{"compound": "YScTa₂O₈", "space_group": "P2, no. 3", "method": "rSCAN", "remark": "doubtful", "CBM effective mass [m₀]": 1.87}
{"compound": "Sn₂CrWTe₆", "system": "isolated sheet, same cell size and shape as Ge₂CrWTe₆", "method": "DFT (PBE)", "DOS within ~0.2 eV of EF [states/eV per atom]": 0.695, "electron spin polarization in an energy window around EF [%]": -4.44, "highest spin moment of any atom [μB]": 2.700}
{"compound": "Ni₂Co₃Al₃", "space_group": "P4mm, no. 99", "method": "DFT (PBE)", "net spin moment [μB/atom]": 0.4}
{"compound": "InAl3O6", "space_group": "R3", "method": "LAK", "computed band-gap energy [eV]": 4.5}
{"compound": "ordered In₀.₅Al₀.₅N", "space_group": "Pna2₁, no. 33", "method": "PBE0@PBE", "computed Eg (direct) [eV]": 3.376, "expt.": "In0.5Al0.5N (alloy, wurtzite, P63mc): optical gap = 2.56 eV (film, sputtered on sapphire, degenerate n-type 10^20-10^21 cm-3, Burstein-Moss shifted)"}
{"compound": "Co₂PdNiP₂", "space_group": "P6̄2m, no. 189", "method": "DFT (PBE)", "DOS within ~0.4 eV of EF [states/eV per atom]": 0.568}
{"compound": "Nb₂SnO₆", "space_group": "P3̄m1, no. 164", "method": "r2SCAN meta-GGA", "hole effective mass (harmonic mean over directions) [m₀]": 1.608}
{"compound": "InAu₇O₄", "space_group": "C2/m, no. 12", "system": "ε_biax = +3% in the (100) plane, all other strains zero", "method": "DFT (PBE)", "remark": "doubtful", "hole effective mass (harmonic mean over directions) [m₀]": 0.421}
{"compound": "ordered In₀.₇₅Ga₀.₂₅Te₀.₅Se₀.₅", "space_group": "P3m1, no. 156", "system": "+1% [11̄00] uniaxial strain, lateral dimensions fixed", "method": "PBE+D3(BJ)", "mean NN distance [Å]": 2.681, "min. Ga–1NN distance [Å]": 2.609, "longest Ga bond length in the first coordination shell [Å]": 2.701}
{"compound": "ScTiPt₂", "space_group": "Amm2, no. 38", "method": "MACE-MPA-0 (machine-learned potential)", "volume per atom [Å³ per atom]": 17}
{"compound": "Rb₄PtPdF₁₂", "space_group": "R3̄m, no. 166", "method": "PBE0@PBE", "computed band-gap energy [eV]": 4.6}
{"compound": "LiBiHfSnO₆", "space_group": "F4̄3m, no. 216", "system": "under 9 GPa", "method": "HSE06 hybrid DFT", "computed Eg (direct) [eV]": 2.591}
{"compound": "Mn₂Co₃Pd₃", "space_group": "P4̄m2, no. 115", "method": "MACE-MPA-0 (machine-learned potential)", "Voigt–Reuss–Hill shear modulus [GPa]": 65.88, "Hill Young's modulus EH [GPa]": 173.4, "C11 [GPa]": 199.5, "C12 [GPa]": 137.3, "C13 [GPa]": 130.3, "C33 [GPa]": 222.8}
{"compound": "YScN₂", "space_group": "P4/mmm, no. 123", "system": "under +1.8% shear between [001] and [110]", "method": "WC", "minimum optical phonon frequency ω_min at the Γ point (imaginary modes negative) [cm-1]": -157.4}
{"compound": "ordered HgTe₀.₅S₀.₅", "space_group": "Cm, no. 8", "system": "same cell size and shape as Cd₂TeS", "method": "DFT (PBEsol)", "computed band-gap energy [eV]": 0.0}
{"compound": "CoNi₃Si₈", "space_group": "Pmmm, no. 47", "system": "under +1.12% shear between [001] and [100]", "method": "DFT-LDA", "mean NN distance [Å]": 2.292, "min. Si–1NN distance [Å]": 2.281}
{"compound": "BaSr₂V₃O₉", "space_group": "C222₁, no. 20", "method": "r2SCAN meta-GGA", "highest spin moment of any atom [μB]": 1.140}
{"compound": "ordered AlSb₀.₂₅P₀.₇₅", "space_group": "P4̄3m, no. 215", "method": "PET-OMAD-S (machine-learned potential)", "E_f [eV atom⁻¹]": -0.4}
{"compound": "SiGe", "space_group": "P-6m2", "system": "+1.6% uniaxial strain along [11-20], other dimensions held", "method": "HSEsol", "computed band-gap energy [eV]": 0.5, "expt.": "Si0.5Ge0.5 (alloy, amorphous): optical gap = 1.43 eV (film, hydrogenated a-Si,Ge:H, about 50 at.% Ge, magnetron sputtered, Tauc plot)"}
{"compound": "Cd2OFCl", "space_group": "Cmme", "method": "DFT (PBE)", "remark": "doubtful", "hole effective mass (harmonic mean over directions) [m₀]": 0.696}
{"compound": "Hf₂TaSe₆", "system": "isolated sheet, +3.2% in-plane biaxial strain", "method": "DFT (PBE)", "DOS within ~0.2 eV of EF [states/eV per atom]": 0.398, "E_strained − E_unstrained [meV/atom]": 19.13, "mean normal membrane stress (tension positive) [N/m]": 2.401}
{"compound": "CaTiO₃", "space_group": "Amm2, no. 38", "method": "DFT (PBEsol)", "hole effective mass (harmonic mean over directions) [m₀]": 1.259}
{"compound": "AgAlMo₂O₈", "space_group": "P2/c, no. 13", "method": "r2SCAN meta-GGA", "average distance from the Mo site to its 6 nearest neighbors [Å]": 1.962}
{"compound": "Pb₂SnZrS₂O₄", "space_group": "I4/m, no. 87", "method": "DFT-LDA", "hole effective mass (harmonic mean over directions) [m₀]": 0.170}
{"compound": "TaTi₃Si₄", "space_group": "Pmmm, no. 47", "method": "PET-OMAD-S (machine-learned potential)", "minimum optical phonon frequency ω_min at the Γ point (imaginary modes negative) [cm-1]": -43.30}
{"compound": "CoCuTe₄", "space_group": "P2₁/c, no. 14", "system": "-1.5% (001) biaxial strain", "method": "DFT (PBEsol)", "lattice constant a [Å]": 6.312, "length of lattice vector b [Å]": 6.229, "length of lattice vector c [Å]": 6.379, "ρ_calc [g/cm3]": 8.382, "mean NN distance [Å]": 2.534, "min. Cu–1NN distance [Å]": 2.630}
{"compound": "Fe2P", "space_group": "Fm-3m", "method": "r2SCAN meta-GGA", "DOS within ~0.2 eV of EF [states/eV per atom]": 0.984, "Fermi-surface average of vF [10⁵ m/s]": 2.966, "electron spin polarization in an energy window around EF [%]": -73.42, "highest spin moment of any atom [μB]": 1.372, "expt.": "Fe2P (P-62m): ordered moment = 1.7 μB (single crystal, for Fe, 77 K, polarized neutron diffraction at liquid-nitrogen temperature)"}
{"compound": "ordered TiGaSn₀.₅Ge₀.₅", "space_group": "P4mm, no. 99", "method": "SevenNet-l3i5 (machine-learned potential)", "volume per atom [Å³ per atom]": 18}
{"compound": "Fe₃CoNi₈", "space_group": "P2/m, no. 10", "system": "ε_[001] = +1.5%, uniaxial", "method": "r2SCAN meta-GGA", "computed band-gap energy [eV]": 0.0}
{"compound": "ZrI₄", "space_group": "P4̄3m, no. 215", "system": "ε_biax = +2% in the (001) plane, all other strains zero", "method": "rev-vdW-DF2", "computed band-gap energy [eV]": 2.4}
{"compound": "ordered In₀.₂₅Ga₀.₂₅Al₀.₅P", "space_group": "R3m, no. 160", "system": "ε_[0001] = -1.5%, uniaxial", "method": "DFT (PBEsol)", "average transverse strain [%]": 0.340}
{"compound": "WS2", "system": "sheet, +2% biaxial strain in its plane", "method": "WC", "E_strained − E_unstrained [meV/atom]": 12.59, "mean normal membrane stress (tension positive) [N/m]": 3.405}